1. A15 Nb3Ga (No. 223): DFT-PBEsol shear modulus 44 GPa, Young's modulus 121 GPa
2. Mg2BN2Cl (R-3m): DFT-r2SCAN magnetic moment 0.00 μB per atom
3. cubic Ni7O8(211) surface (No. 225): DFT-r2SCAN surface energy 1.94 J/m²
4. tetragonal CaBe2N2 (No. 140): DFT-r2SCAN bulk modulus 121 GPa
5. rhombohedral gadolinium orthoferrite (GdFeO3) (No. 161): r2SCAN+U magnetic moment 0.00 μB per atom; vs experiment: GdFeO3 (orthoferrite, Pnma): saturation moment per atom = 0.0098 μB (in a saturating field, weak ferromagnetic moment of canted antiferromagnet)
6. WRe8Ru (Amm2): DFT-r2SCAN density 20.04 g/cm³, cohesive energy 7.42 eV/atom, states at Fermi level 0.79 per eV per atom
7. trigonal CsCu3O2 (No. 164), temperature: 900, bands: hse06, carriers: electrons, doping: 19: perturbation theory (r2SCAN+U) electronic permittivity, as AMSET was given it 4.0
8. cubic V3Co2SiO (No. 227): a learned potential, Reuss's bound at 300 K, on a structure that the potential relaxed and DFT didn't Reuss bulk modulus at 300 K by a learned potential 217.4 GPa
9. orthorhombic ordered Ga0.5Al0.5Ge0.5Si0.5As (No. 31): DFT-r2SCAN magnetic moment 0.00 μB per atom
10. tetragonal MgWC2 (No. 122): DFT-HSE06 formation energy 0.42 eV per atom
11. trigonal Tl2Zn3Te4 (No. 164): DFT-r2SCAN volume 31.1 Å³ per atom
12. titanium mononitride (TiN): DFT (LDA) repulsion by spin fluctuations μₛ 0.12
13. cubic osmium ditelluride (OsTe2) (No. 205): DFT-r2SCAN bulk modulus 140 GPa
14. orthorhombic Ba9Cd4Sb8Te (No. 26): r2SCAN+rVV10 lattice thermal conductivity in its best direction at 300 K by the Boltzmann equation in r2SCAN 0.70 W/(m K)
15. orthorhombic Ta2O3Cl3 (No. 47), gap: G0W0, wavelength: 589, thickness: 500: an independent-particle absorption spectrum (r2SCAN, shifted to G0W0's gap) computed height of the onset of absorption above the band gap 0.20 eV, refractive index at 589 nm 1.91, birefringence at 589 nm 0.212
16. cubic Sc3HfN4 (No. 221): DFT-PBEsol volume 11.1 Å³ per atom
17. CaHfZrN3 (P3m1), wavelength: 555, thickness: 200: PBEsol, from the optical spectrum plasma energy of the free electrons 4.46 eV
18. triclinic InSiPS (No. 1): DFT-HSE06 least vertical distance from the electrons' band to the next, near its edge, in HSE06, up to 5 eV 0.11 eV, limited density-of-states mass of the electrons in HSE06 0.53 mₑ
19. NaTl2AgMo9Se11 (Cc): DFT-HSE06 magnetic moment 0.00 μB per atom
20. half-Heusler TaCoSn, temperature: 900, bands: hse06, carriers: holes, doping: 19: r2SCAN's bands fitted to HSE06's (with spin-orbit coupling) band gap of the bands used, in HSE06 with spin-orbit coupling 1.44 eV
21. cubic DyMgNi4 (No. 216): DFT-r2SCAN density 8.43 g/cm³, energy above competing phases -40 meV/atom, states at Fermi level 0.67 per eV per atom
22. orthorhombic Mn5FeAs4 (No. 23): DFT-r2SCAN formation energy -0.31 eV per atom
23. Tl2HfMo3O12 (R32): r2SCAN+U density 6.21 g/cm³, energy above competing phases 23 meV/atom
24. hexagonal Sc3BeB5 (No. 189): r2SCAN+rVV10 volume 10.6 Å³ per atom
25. sapphire (aluminum oxide): DFT-HSE06 computed least direct gap 8.10 eV; vs experiment: band gap = 9.0 eV
26. rhombohedral platinum ditelluride (PtTe2) (No. 166): DFT-r2SCAN width of the hyperbolic range of photon energy 0.00 eV, chroma C* 2, lightness L* 77, redness a* -2, yellowness b* 1, least plasma energy over polarisations 2.53 eV
27. orthorhombic Rb2PdGe2S6 (No. 71): DFT-HSE06 computed band gap 2.55 eV
28. rhombohedral AgCuIn2S4 (No. 160): TASK computed excess of the least direct gap over the band gap in TASK 0.33 eV
29. orthorhombic ordered FeGa0.25Al0.75(010) surface (No. 47): DFT-r2SCAN surface energy 1.81 J/m²
30. KIr4O8 (I4/m): DFT-PBEsol density 10.02 g/cm³, energy above competing phases 48 meV/atom, states at Fermi level 0.66 per eV per atom
31. Zn3AlSe4 (P-43m): DFT-r2SCAN bulk modulus 46 GPa
32. monoclinic CaGe3Se4 (No. 6): B3LYP magnetic moment 0.00 μB per atom